crystal, symmetry, system, experiment, theory, remark, result
Pb3Hg3Se2Te4, P3m1, -, -, PBE+D3(BJ), doubtful: the gap is so narrow that the bands may be inverted, hole mass (harmonic mean over directions) 0.113 m_e
LaAgSeTe, P2_1/c, -, -, DFT (PBE), -, hole mass (harmonic mean over directions) 0.279 m_e
ScGaMgO4, R3m, +4.5% isotropic strain within the (10-10) plane, -, r²SCAN+rVV10, -, hole mass (harmonic mean over directions) 1.367 m_e
ordered Ga0.875Al0.125P0.375As0.625, Cm, -, -, r²SCAN+D3(BJ), -, hole mass (harmonic mean over directions) 0.188 m_e
wurtzite indium phosphide, P6_3mc, -2% isotropic strain within the (11-20) plane, "InP (P63mc): hole mass = 0.81 m_e (nanostructure, along c, magneto-photoluminescence up to 29 T)", mBJ, -, hole mass (harmonic mean over directions) 0.317 m_e
C5Si, P3m1, +1.5% isotropic strain within the (0001) plane, -, r2SCAN meta-GGA, -, "hole mass (harmonic mean over directions) 0.484 m_e; energy relative to the unstrained cell 7.713 meV/atom; mean in-plane stress, positive in tension 11.34 GPa"
In2GaN3, I4/mmm, on the lattice of Sc2GaN3, -, DFT (PBEsol), -, hole mass (harmonic mean over directions) 0.866 m_e; shear modulus (Hill average) 142.8 GPa; Young's modulus (Hill average) 364.6 GPa; elastic constant C11 468.1 GPa; elastic constant C12 164.8 GPa
ordered In0.375Ga0.5Al0.125N, Pm, -, -, PBE+D3, -, hole mass (harmonic mean over directions) 0.225 m_e
titanium dioxide(B), -, under uniaxial strain of +3.6% in the [010] direction, "unstrained TiO2 (anatase, I41/amd): hole mass = 0.8 m_e", DFT (PBE), -, "hole mass (harmonic mean over directions) 3.365 m_e; energy relative to the unstrained cell 10.38 meV/atom; uniaxial stress, positive in tension 7.689 GPa"
rock salt strontium selenide, -, +1% isotropic strain within the (001) plane, -, DFT (PBEsol), -, "hole mass (harmonic mean over directions) 0.406 m_e; energy relative to the unstrained cell 1.977 meV/atom; mean in-plane stress, positive in tension 1.099 GPa"
Ga2AlSbAs2, Imm2, -, -, PBE+D4, -, hole mass (harmonic mean over directions) 0.088 m_e
MgZn5O6, P-3m1, -3% uniaxial strain along [11-20], -, WC, -, "hole mass (harmonic mean over directions) 1.031 m_e; energy relative to the unstrained cell 6.921 meV/atom; uniaxial stress, positive in tension -7.928 GPa"